Simulation summary

Within HSE06+D3(BJ), an atomically thin sheet of 2H-VSe₂ (space group P6₃/mmc) (2-layer stack) is found to have a net magnetic moment μ of 0.33 μ_B/atom. The (112̄0) surface of CoAg₃Cu₂ (space group P3m1) (thickness t = 8.2 Å) was studied in PBEsol, where its net magnetic moment μ equals 0.28 μ_B/atom. Within HSE06, the (100) surface of Cu₂FeSnS₄ (space group I4̄2m) (thickness t = 13.5 Å) (remark: not the ground state) is found to have a net magnetic moment μ of 0.50 μ_B/atom. M'-GdTaO₄ was studied in BEEF-vdW, where its net magnetic moment μ equals 1.17 μ_B/atom. Experiment gives GdTaO4 (C2/c) a saturation moment per atom of 1.147 μB (powder, saturating magnetisation at 2 K and 9 T). The (100) surface of ZrMnPt₂ (space group I4/mmm) (thickness t = 6.0 Å) was studied in PBEsol, where its net magnetic moment μ equals 0.88 μ_B/atom. LaMn₂GeSi (space group I4mm) was studied in r2SCAN, where its net magnetic moment μ equals 1.54 μ_B/atom. Within AM05, the (100) surface of RhCo₂ (space group P4/nmm) (thickness t = 6.5 Å) is found to have a net magnetic moment μ of 1.22 μ_B/atom. Within PBEsol, RuRh₃Co₅ (space group Fmm2) is found to have a net magnetic moment μ of 0.77 μ_B/atom. Within LDA, Li₂Cd₂Ti (space group P4/m) is found to have a net magnetic moment μ of 0.22 μ_B/atom. A (001) film of HfTi2VO8 (about 10 Å thick (on the ordered crystal's own axes)) was studied in r2SCAN, where its net magnetic moment μ equals 0.08 μ_B/atom. Within AM05, the (112̄0) surface of LaCo₂ (space group P6/mmm) (thickness t = 5.8 Å) is found to have a net magnetic moment μ of 0.73 μ_B/atom. The (311) surface of L12 CrPt3 (space group Pm-3m) (3.5 Å film) was studied in HSE06, where its net magnetic moment μ equals 0.81 μ_B/atom. The (100) surface of Ru₂CoAl₃ (space group P4/nmm) (thickness t = 6.2 Å) was studied in HISS, where its net magnetic moment μ equals 0.21 μ_B/atom. MnGe (space group P6/mmm) was studied in HISS, where its net magnetic moment μ equals 1.48 μ_B/atom. In the lab, MnGe (B20, P213) shows a saturation moment per atom of 0.95 μB (in a saturating field, 5 K, approximate; field-induced technical saturation above about 13 T, helimagnet, magnetization curves). The (100) surface of FePtNi (space group C2) (thickness t = 8.5 Å) was studied in PBEsol, where its net magnetic moment μ equals 1.33 μ_B/atom. Within HSE06, the (101̄0) surface of Sc₃MnAl₃Si₂ (space group P6̄2m) (thickness t = 5.7 Å) (remark: not the ground state) is found to have a net magnetic moment μ of 0.39 μ_B/atom.